DFT results

A15 AuTa3, tantalum-site tungsten, 1 of 24 replaced by DFT-PBEsol → D(E) averaged from about 0.4 eV below to about 0.4 eV above E_F 1.095 states/eV per atom
tetragonal TiSr2O3F2 (No. 129) by M05-2X → theoretical largest eigenvalue gap in the neighborhood of the Fermi level 7.573 eV, theoretical energy gap between occupied and unoccupied states 7.573 eV [measured: band gap 3.36 eV (powder, 295 K, diffuse reflectance)]